* Sc$_2$GaAlO$_6$ (R3): PBE computed smallest valence-to-conduction band gap at the same k-point 4.554 eV
* MgHF (F$\bar{4}$3m): LDA minimum optical phonon frequency ω$_{min}$ at the Γ point (imaginary modes negative) 292.3 cm⁻¹, average electronic part of the relative permittivity 3.010, static refractive index n(0) averaged over directions 1.735, signed birefringence (n$_ε$ − n$_ω$) 0.000
* magnesium orthostannate (Pbam): rigid-ion Morse (force field) θ$_D$^el 581.2 K
* BiTaS$_2$Se$_2$ (P3m1): AM05 DOS near E$_F$ (about ±0.2 eV) 0.700 states/eV per atom
* LuYTa2O8 (C2): PBEsol shear modulus (VRH average) 77.44 GPa, polycrystalline Young's modulus (Hill) 201.3 GPa, polycrystalline Poisson's ratio ν (Hill average) 0.300, polycrystalline longitudinal elastic wave velocity v$_l$ 5.558 km s⁻¹, aggregate shear-wave velocity V$_S$ 2.971 km s⁻¹
* RuAl$_3$ (R$\bar{3}$m): PET-OMat-S (machine-learned potential) E$_f$ -0.23 eV atom⁻¹
* WC-type niobium nitride: PET-OMAD-S (machine-learned potential) cell volume per atom 10.7 Å3/atom; vs experimental value: volume 10.44 Å³/atom (diffraction)
* ordered MoSe$_{0.5}$Te$_{1.5}$ (Imm2), (010) in-plane biaxial strain of -1%: rev-vdW-DF2 lattice parameter a 3.450 angstrom, cell length b 28.13 angstrom, unit-cell edge length c 5.965 angstrom, crystal density 7.501 g/cc, mean nearest-neighbour distance 2.667 angstrom, minimum distance from Te to its nearest neighbors 2.719 angstrom
* wurtzite lithium fluoride, (0001) in-plane biaxial strain of +1%: WC computed smallest valence-to-conduction band gap at the same k-point 7.495 eV; vs experimental value: unstrained LiF (Fm-3m): band gap 14.2 eV (single crystal, direct)
* Nb2Se2STe, sheet: HSE06 (remark: doubtful: this k-mesh is coarse for a metal) electron work function 5.44 eV
* Cd$_4$Hg$_2$SeS$_5$ (P3m1): HSEsol computed band gap E$_g$ 1.07 eV
* lutetium tantalate (P$\bar{4}$m2): GW (G0W0 from PBE) (remark: doubtful) computed band gap E$_g$ 2.31 eV
* KLaZr$_2$O$_6$ (I$\bar{4}$2m), (001) in-plane biaxial strain of -0.8%: PBE (remark: doubtful) m$_e$* 6.81 m_0
* CdMg$_2$Sb$_2$ (P$\bar{3}$m1): PW91 cell volume per atom 27.7 Å3/atom
* Zn$_4$S$_2$SeTe (P3m1), P3m1 ordered phase, 30% dissimilar pairs: PBEsol cell volume per atom 22.0 Å3/atom
* Ti$_2$RuIrO$_8$ (Cmm2), -3% [010] uniaxial strain: LDA magnetization M 0.00 μB per atom
* hafnium ditelluride (P$\bar{3}$m1), (0001) in-plane biaxial strain of +1%: PBE+D3(BJ) cell volume per atom 29.1 Å3/atom
* Cd2AsBr (P3m1): PET-OMAD-S+D3(BJ) (machine-learned potential) (remark: doubtful: the cell is unstable against strain in DFT) elastic stiffness coefficient c$_{44}$ 2.61 GPa, polycrystalline Poisson's ratio ν (Hill average) 0.400, polycrystalline longitudinal elastic wave velocity v$_l$ 2.854 km s⁻¹, aggregate shear-wave velocity V$_S$ 1.168 km s⁻¹, θ$_D$^el 127.9 K
* Cd$_4$SSe$_2$Te (C2/m): PET-OMAD-S (machine-learned potential) shear modulus (VRH average) 28.37 GPa, polycrystalline Young's modulus (Hill) 73.58 GPa, polycrystalline Poisson's ratio ν (Hill average) 0.297, polycrystalline longitudinal elastic wave velocity v$_l$ 3.758 km s⁻¹, aggregate shear-wave velocity V$_S$ 2.019 km s⁻¹, θ$_D$^el 236.4 K
* Mg2CdAsP (Pmm2), -1.2% uniaxial strain along [010]: PBEsol cell volume per atom 20.2 Å3/atom
* ZnHF (F$\bar{4}$3m): PBE+rVV10L cell volume per atom 10.1 Å3/atom
* CsBa2AsCl2 (P-6m2), +0.75% uniaxial strain along [11-20]: PBE cell volume per atom 39.8 Å3/atom
* TaMnB$_2$ (Amm2): PBEsol crystal density 11.01 g/cc, mean nearest-neighbour distance 2.035 angstrom, lattice parameter a 3.025 angstrom, cell length b 3.156 angstrom, unit-cell edge length c 8.141 angstrom, Ta-site bond length averaged over the 7 nearest neighbours 2.330 angstrom
* Zr$_4$AlN$_3$ (P6$_3$/mmc): PBEsol lattice parameter a 3.217 angstrom, unit-cell edge length c 24.88 angstrom, crystal density 6.465 g/cc, mean nearest-neighbour distance 2.346 angstrom, minimum distance from Zr to its nearest neighbors 2.246 angstrom, distance from zirconium to the furthest atom in its first coordination sphere 2.298 angstrom
* NbS$_2$Cl$_2$ (C2/m), -2.4% [001] uniaxial strain: PBE reciprocal of the direction-averaged inverse hole effective mass 2.128 m_0
* YAlN$_2$ (R$\bar{3}$m): PBE (remark: without LO-TO splitting) ω$_{max}$(Γ) 609 cm⁻¹
* ordered TiTe$_{1.5}$S$_{0.5}$, sheet, biaxially strained in plane by -3%: r2SCAN (remark: doubtful) electron work function 4.91 eV
* ordered Si$_{0.5}$Ge$_{2.5}$N$_4$ (Pm), +3% biaxial strain parallel to (001), zero out-of-plane strain: PBE m$_e$* 0.23 m_0
* MnGa$_6$ (Cmcm): PET-OMat-S (machine-learned potential) cell volume per atom 16.3 Å3/atom
* PtReSe2Te2 (Pm): vdW-DF-cx E$_f$ 0.01 eV atom⁻¹
* nickel iodide, sheet: PBE mean nearest-neighbour distance 2.747 angstrom, out-of-plane distance between the outermost atoms 3.030 angstrom, lattice parameter a 3.969 angstrom, I-site bond length averaged over the 3 nearest neighbours 2.747 angstrom
* P$_2$TaNbO$_8$ (Pm): PBE E$_f$ -1.98 eV atom⁻¹